{"formula": "K2SbO6P", "sg": "#62", "xc": "HSE", "calculated least direct gap [eV]": 4.70}
{"formula": "HfAgTlTe3", "sg": "#63", "xc": "HSE", "calculated least direct gap [eV]": 0.56}
{"formula": "Pb2BO3Br", "sg": "#150", "measured": "band gap = 3.33 eV (UV absorption edge)", "xc": "r²SCAN", "calculated least direct gap [eV]": 3.81}
{"formula": "Sn2RaP2", "sg": "#105", "xc": "HSE", "calculated least direct gap [eV]": 1.71}